Within HSE06+D3(BJ), the (1 1 0) surface plane of InAs (slab thickness = 13.1 Å) is found to have an electron affinity of 4.16 eV. Measurements on the (110) surface of InAs (F-43m) find an electron affinity of 4.9 eV (single crystal, (110) face, photoelectric threshold minus gap). Sc2GaAlS6 in No. 8 was studied in PBEsol, where its hole mass (harmonic mean over directions) equals 0.531 m_e. The (0001) surface plane of corundum-type Ga2O3 (slab thickness = 6.7 Å) was studied in PBE+D4 (remark: doubtful: it includes the strain energy of another functional's geometry), where its surface energy equals 1.35 J/m². The (0 0 1) surface plane of ordered Hf0.5Ti0.5O2 in No. 4 (slab thickness = 10.2 Å) was studied in PBE (remark: doubtful: it includes the strain energy of another functional's geometry), where its surface energy equals 2.59 J/m². A sheet of H4CdZnO4 in P2/m (1 layer) was studied in r2SCAN+D3(BJ), where its cleavage energy equals 0.61 J/m². η2-AlCu was studied in PBEsol+D3(BJ), where its density of states within about 0.4 eV of the Fermi level equals 0.201 states/eV per atom. The (10-10) surface plane of dhcp Al in No. 194 (slab thickness = 9.9 Å) was studied in PBE (remark: doubtful), where its density of states within about 0.2 eV of the Fermi level equals 0.517 states/eV per atom. Within PBEsol, the (0 1 0) surface plane of GaAl2Sb3 in No. 8 (slab thickness = 13.0 Å) is found to have a computed band gap of 0.52 eV. Within r2SCAN, Hf3ZrC2Si2 in No. 6 is found to have a density of states within about 0.4 eV of the Fermi level of 0.256 states/eV per atom. Within SevenNet-l3i5 (machine-learned potential), zinc-blende ZnO is found to have a shear modulus (Hill average) of 39.08 GPa, a Young's modulus (Hill average) of 107.0 GPa, an elastic constant C11 of 161.0 GPa, an elastic constant C12 of 123.3 GPa, an elastic constant C44 of 63.38 GPa and a Poisson's ratio (Hill average) of 0.369. In the lab, ZnO (P63mc) shows a Poisson's ratio of 0.345 (isotropic average of measured elastic constants). In the lab, ZnO (hexagonal, P63mc) shows a shear modulus of 45 GPa (polycrystal, 293 K). In the lab, ZnO (wurtzite, P63mc) shows a Young's modulus of 126 GPa (Voigt average from measured single-crystal stiffnesses). Within PBEsol, the (10-10) surface plane of LiTlGe in No. 186 (slab thickness = 11.7 Å) is found to have a computed band gap of 0.00 eV. Within PBEsol, the point defect As_{Cd} (q = 0) in ordered CdAs0.5P1.5 in No. 5 (supercell size: 24 atoms, reference: pure elements) is found to have a defect formation energy of 1.75 eV. Within PET-OMat-S (machine-learned potential), CdSnTe3 in No. 160 is found to have a volume of 30.8 Å³ per atom. Within PW91, the (110) surface of MoCrAl in I4mm (11.0 Å film) (remark: doubtful) is found to have a work function of 4.65 eV. GeSiO4 in Pc was studied in SCAN, where its computed band gap equals 4.71 eV. CsRbAgSbCl6 in No. 216 was studied in PBEsol, where its mean electron mass equals 0.35 electron masses.